{"formula": "ordered CdS0.5Te0.25Se0.25", "sg": "I-42m, tetragonal", "xc": "HSE06@PBE", "computed E_gap [eV]": 1.5}
{"formula": "TaVNbCN2", "sg": "Amm2, orthorhombic", "case": "2/2 superlattice", "xc": "DFT-PBEsol", "density of states N(E) averaged over approximately E_F ± 0.4 eV [states/eV per atom]": 0.298}
{"formula": "A15 Nb3Sn", "xc": "LAK", "remark": "doubtful", "density of states N(E) averaged over approximately E_F ± 0.4 eV [states/eV per atom]": 1.012}
{"formula": "NbS2", "case": "isolated sheet", "xc": "DFT (r2SCAN)", "density of states N(E) averaged over approximately E_F ± 0.2 eV [states/eV per atom]": 0.854}
{"formula": "HgMgSe2", "sg": "P63mc", "xc": "MS2", "atomic volume [Å³ per atom]": 28}
{"formula": "Fe2CoRhN", "sg": "P4/mmm, tetragonal", "case": "2/2 superlattice", "xc": "DFT-PBE", "density of states N(E) averaged over approximately E_F ± 0.4 eV [states/eV per atom]": 1.017, "spin polarisation in the vicinity of the Fermi level [%]": -32.25, "largest single-site spin moment (m_max) [μ_B]": 2.627}
{"formula": "TiNiSi", "sg": "F-43m", "measured": "TiNiSi (Pnma): volume 13.19 Å³/atom (diffraction)", "xc": "DFT-PBE", "atomic volume [Å³ per atom]": 14}
{"formula": "Ti2CoRuPt2Cu2", "sg": "Pmmm, orthorhombic", "case": "1/1 superlattice", "xc": "DFT-PBE", "remark": "doubtful", "density of states N(E) averaged over approximately E_F ± 0.4 eV [states/eV per atom]": 0.489}
{"formula": "Fe2Co2N", "sg": "P4/mmm, tetragonal", "xc": "DFT (r2SCAN)", "net magnetization [μ_B/atom]": 1.8}
{"formula": "Zn6SSe5", "sg": "Cm, monoclinic", "xc": "DFT (r2SCAN)", "a-axis length [Å]": 20.61, "unit cell dimension b [Å]": 3.965, "c lattice constant [Å]": 6.518, "D_calc [g/cc]": 5.106, "mean nearest-neighbour (NN) spacing [Å]": 2.413, "conventional-cell β [°]": 90.02}
{"formula": "Y2GaN3", "sg": "P-3m1, trigonal", "xc": "PET-OMAD-S (machine-learned potential)", "bulk modulus K [GPa]": 172}
{"formula": "ordered Hf0.5Ti0.5NbCN", "sg": "P3m1, trigonal", "case": "1/1 superlattice", "xc": "AM05", "computed E_gap [eV]": 0.0}
{"formula": "PtS2", "case": "sheet, two layers, parallel, S over a deeper S", "xc": "DFT-PBE", "computed E_gap [eV]": 0.8}
{"formula": "ordered In0.75Ga0.25Te0.5S0.5", "sg": "P3m1, trigonal", "xc": "DFT (LDA)", "remark": "doubtful: it includes the strain energy of another functional's geometry", "E_f [eV atom⁻¹]": -0.4}
{"formula": "ordered In0.5Ga0.5S0.5Se0.5", "case": "isolated sheet, 180°-twisted bilayer with Se in the hollow position", "xc": "r2SCAN+D3(BJ)", "remark": "doubtful", "electron affinity χ [eV]": 4.5}
{"formula": "ZnAl2S4", "case": "isolated sheet, 2L, θ = 180°, S atop S", "xc": "vdW-DF-cx", "remark": "doubtful", "workfunction [eV]": 3.1}
{"formula": "CrNi3", "sg": "Pmmn, orthorhombic", "xc": "AM05", "remark": "not the ground state", "net magnetization [μ_B/atom]": 0.0}
{"formula": "BiSbSeTe2", "case": "sheet, two layers, turned 180°, Te over Te", "xc": "DFT (LDA)", "remark": "doubtful", "E_vac − E_VBM [eV]": 5.7}
{"formula": "ordered TlAl0.5Ga0.5SeTe", "sg": "R3m, rhombohedral", "case": "1/1 superlattice", "xc": "PBE+D3(BJ)", "density of states N(E) averaged over approximately E_F ± 0.4 eV [states/eV per atom]": 0.148}
{"formula": "MnP-type PdSi", "sg": "Pnma, orthorhombic", "measured": "band gap 0 eV (B31, a metal, no gap)", "xc": "rVV10", "computed E_gap [eV]": 0.0}
{"formula": "ordered ScTa0.5Nb0.5O4", "sg": "Pmma, orthorhombic", "case": "2/2 superlattice", "xc": "DFT-PBE", "E_f [eV atom⁻¹]": -3.1}
{"formula": "ordered Mg0.5Cd0.5SiAs2", "sg": "I-4, tetragonal", "xc": "DFT-PBEsol", "E_f [eV atom⁻¹]": -0.2}
{"formula": "ordered Ta0.5Nb0.5MoAs2", "sg": "P-1, triclinic", "case": "2/2 superlattice", "xc": "TPSS", "density of states N(E) averaged over approximately E_F ± 0.4 eV [states/eV per atom]": 0.553}
{"formula": "Hf2TiSnC2O2", "sg": "Pm", "case": "1 + 1 superlattice", "xc": "SevenNet-0 (machine-learned potential)", "E_f [eV atom⁻¹]": -1.4}